With r2SCAN meta-GGA, we obtain for Au$_{3}$VS$_{3}$Se (No. 160) a calculated band gap of 0.67 eV.

Calculations on BiPSe2I2 (Pm) with N12 (remark: doubtful: it includes the strain energy of another functional's geometry) yield an energy of formation of -0.18 eV per atom.

Calculations on Hf$_{2}$CuGe (No. 123) with DFT-LDA yield a volume of 16.4 Å³ per atom.

With PET-OMAD-S (machine-learned potential), we obtain for Ti$_{4}$BN$_{3}$ (No. 221) (remark: without LO-TO splitting) a top optical phonon of 688 cm⁻¹.

With HSE06 hybrid DFT, we obtain for Hg$_{4}$LaCd (No. 123) a bulk modulus of 43 GPa.

With r²SCAN+D3(BJ)-ATM, we obtain for AuAlF6 (R-3) (on the lattice of CuAlF6) (remark: doubtful: a missing or small moment may come from starting with too little spin, or none) a density of states within about 0.2 eV of the Fermi level of 1.339 states/eV per atom.

Calculations on rhombohedral graphite (C) (-2.4% equibiaxial strain in (0001), other strain components zero) with DFT-LDA yield an energy relative to the unstrained cell of 43.36 meV/atom and a mean in-plane stress, positive in tension of -35.22 GPa.

Calculations on Au$_{10}$ZnAg (No. 12) with DFT-LDA (remark: doubtful: it includes the strain energy of another functional's geometry) yield an energy of mixing from Au5Ag and Au5Zn in the Cmmm structure of -3.173 meV/atom.

With PET-OMat-S (machine-learned potential), we obtain for ReFeNi (No. 156) (remark: not the ground state; without LO-TO splitting) a top optical phonon of 253 cm⁻¹.

With SCAN, we obtain for β-Sn (No. 141) ([001] axis strained uniaxially by -0.5%) a volume of 27.4 Å³ per atom. Experiment gives unstrained Sn (I41/amd) a volume of 27.05 Å³/atom (diffraction).

With r²SCAN+D3(BJ), we obtain for 2H-WSe$_{2}$ ([0001] axis strained uniaxially by -1%) a lowest optical phonon at the zone centre (negative if imaginary) of 24.45 cm⁻¹, a mean lattice thermal conductivity at 300 K of 39.46 W/(m K), a lattice thermal conductivity across the c axis at 300 K of 57.46 W/(m K), a lattice thermal conductivity along the c axis at 300 K of 3.469 W/(m K) and a mean lattice thermal conductivity at 300 K with a single isotope of each element of 42.63 W/(m K). Experiment gives unstrained WSe2 (P63/mmc) a thermal conductivity of 40 W/(m K) (in the basal plane, 295 K, time-domain thermoreflectance) and a thermal conductivity of 2.2 W/(m K) (along c, 295 K, time-domain thermoreflectance).

Calculations on Nb$_{2}$RuNiSn$_{2}$ (No. 122) with r²SCAN+rVV10 yield a mean electron mass of 0.70 electron masses.